Computed values

At the DFT (r2SCAN) level, triclinic CsNbO3 (P-1) shows a ρ of 4.82 g cm⁻³, an energy relative to competing phases of 15 meV per atom and a cohesive energy of 5.85 eV per atom.

At the optB86b-vdW level, cubic TlF (P213) shows a net spin moment of 0.0 μ_B/atom.

At the rev-vdW-DF2 level, SrGa2Se4 (I-4) shows a ρ of 4.71 g cm⁻³.

According to r2SCAN linear response, Monte Carlo, monoclinic NaCrH4 (P21) (transition: Néel) has a Néel temperature from linear-response theory of 250 K.

At the DFT (r2SCAN) level, CrB-type CaSi (Cmcm) shows a shear modulus μ of 42 GPa and a tensile modulus of 101 GPa.

At the DFT (r2SCAN) level, triclinic Cu5O2(SeO3)2Cl2 (P-1) shows a volume per atom of 14 A^3/atom. In the lab, Cu5O2(SeO3)2Cl2 (P21/c) shows a volume of 14.04 Å³/atom (diffraction).

According to r2SCAN+U, AgMnF3 (R3m) has a ρ of 5.12 g cm⁻³.

At the r2SCAN+U level, Cs4HgCrCl8 (C2/m) shows a ρ of 3.76 g cm⁻³ and an energy relative to competing phases of 31 meV per atom.

According to r2SCAN+U, tetragonal Sr2FeMoO6 (I4/mmm) (remark: the magnetic order is undecided) has a net spin moment of 0.4 μ_B/atom. In the lab, it shows a saturation moment per atom of 0.3 μB (double perovskite, polycrystal, reduced by Fe/Mo antisite disorder).

According to DFT (r2SCAN), hexagonal UPdSn (P63mc) has a highest magnetic moment on any atom of 2.27 Bohr magnetons, a μ0M of 0.00 T, a Fermi-level spin polarization magnitude of 0.0 % and a ferromagnetic stabilization energy relative to the lowest competing magnetic order of -52 meV per magnetic atom. In experiments on it, the ordered moment is 2 μB (antiferromagnetic phase, for U).

At the hybrid DFT (HSE06) level, orthorhombic Sr2Lu2O5 (Cmcm) shows a calculated Eg (direct) of 4.95 eV, a ρ of 7.49 g cm⁻³ and an energy relative to competing phases of 48 meV per atom.

At the HSEsol level, Li2CdI4 (I-42m) shows a calculated band gap Eg of 4.0 eV.

At the r2SCAN+rVV10 level, PbThF6 (Cmme) shows a net spin moment of 0.0 μ_B/atom.

According to DFT (r2SCAN), hexagonal Na2AgNbO2 (P-6m2) has a ΔHf of -1.6 eV per atom.

At the hybrid DFT (HSE06) level, monoclinic LiBPO4F (Cc) shows a calculated Eg (direct) of 8.68 eV.

According to DFT (PBE), tetragonal AgAlSi2S6 (P42/m) has a net spin moment of 0.0 μ_B/atom.